Computed values

compound; symmetry; functional; average volume per atom [A^3/atom]; experiment
V3Co2Pt2; Cmmm; r2SCAN meta-GGA; 13.2; -
monoclinic Sr3CuN2; C2/c; r2SCAN meta-GGA; 21.9; -
orthorhombic Ra2BiF8; Imm2; r2SCAN meta-GGA; 16.4; -
cubic Cr2MnAl; F-43m; r2SCAN meta-GGA; 14.1; -
hcp Dy; P63/mmc; r2SCAN+rVV10; 31.6; volume 31.52 Å³/atom (diffraction)
monoclinic Mg2MnTcN4; P2; r2SCAN meta-GGA; 9.5; -
orthorhombic MnAl3; Pnma; r2SCAN meta-GGA; 14.9; -
monoclinic Tl2PaSnSe4; P2/m; r2SCAN+rVV10; 29.9; -
monoclinic Li2AgNpSe4; P2/m; r2SCAN meta-GGA; 22.0; -
orthorhombic La6SiN4; Cmcm; r2SCAN meta-GGA; 21.6; -
tetragonal Ba5Ge2Sb; I4/mcm; r2SCAN meta-GGA; 39.4; -
orthorhombic BaAg2AsS4; I222; r2SCAN+rVV10; 23.9; -